formula	symmetry	system	functional	volume [A^3/atom]	experiment
tetragonal Ba3HfSn2O9	P4/mmm	-	DFT (PBE)	14.7	-
trigonal MgSnN2	P3m1	-	PET-OMat-S (machine-learned potential)	14.5	-
SnGeN2	Ima2	-3% biaxial strain in the (010) plane	DFT (PBE)	13.8	-
trigonal Ba3SrTa2O9	P-3m1	+2% biaxial strain in the (11-20) plane	AM05	16.0	unstrained Ba3SrTa2O9 (P63/mmc): volume 16.34 Å³/atom (diffraction)